1. tetragonal FeKO2 (space group I-42d, No. 122): HSE06 calculated largest gap near EF 4.622 eV, calculated E_LUMO − E_HOMO 4.622 eV, maximum local spin moment 3.870 Bohr magnetons; vs measured: FeKO2 (Pbca): ordered moment = 3.91 μB (for Fe)
2. Al6P3As2Sb (space group Pm), Si substituting for Al (site 6 of 6), 1 in 12: HSE06 calculated largest gap near EF 1.040 eV, calculated E_LUMO − E_HOMO 0.000 eV
3. Cu2ZnSiO4 (space group C2/m), S substituting for O (4-fold site), 1 in 16: PBEsol0 calculated largest gap near EF 3.240 eV, calculated E_LUMO − E_HOMO 3.240 eV
4. monoclinic BiLuSr2O6 (space group C2/m, No. 12), Ca at the Lu position, substituted fraction x = 1/4: r²SCAN+rVV10 calculated largest gap near EF 2.558 eV, calculated E_LUMO − E_HOMO 0.000 eV
5. monoclinic Au2RbCs3Sb2 (space group Pm, No. 6), P at the Sb position (site 2 of 2), substituted fraction x = 1/8: PBEsol calculated largest gap near EF 0.867 eV, calculated E_LUMO − E_HOMO 0.867 eV
6. Zr2HfS6, Sb at the Hf position in a sheet, substituted fraction x = 1/4: HSE12s calculated largest gap near EF 0.975 eV, cell spin magnetic moment 1 Bohr magnetons, maximum local spin moment 0.194 Bohr magnetons
7. monoclinic SnPb5S2Te4 (space group Pm, No. 6): HSE06 calculated largest gap near EF 0.834 eV, calculated E_LUMO − E_HOMO 0.834 eV
8. tetragonal GaPSe4 (space group P-42c, No. 112): evGW@r²SCAN calculated largest gap near EF 2.835 eV, calculated E_LUMO − E_HOMO 2.835 eV
9. monoclinic Al6P3AsSb2 (space group Pm, No. 6), neutral antisite As on the Sb sublattice (site 1 of 2), 24-atom supercell: HSE06 calculated largest gap near EF 1.419 eV, calculated E_LUMO − E_HOMO 1.419 eV
10. orthorhombic Al4InN5 (space group Imm2, No. 44), neutral antisite In on the Al sublattice (site 1 of 2), 50-atom supercell: DD-r²SCANH calculated largest gap near EF 4.076 eV, calculated E_LUMO − E_HOMO 4.076 eV; vs measured: Al0.8In0.2N (alloy, P63mc): band gap = 4.24 eV (film, along c, 300 K, spectroscopic ellipsometry)
11. TiMnPtAl (space group F-43m), V substituting for Ti, 1 in 8: HSE06 calculated largest gap near EF 1.037 eV, calculated E_LUMO − E_HOMO 0.000 eV
12. rhombohedral Ge5S2Se2Te (space group R3m, No. 160): AM05 calculated largest gap near EF 0.230 eV, calculated E_LUMO − E_HOMO 0.230 eV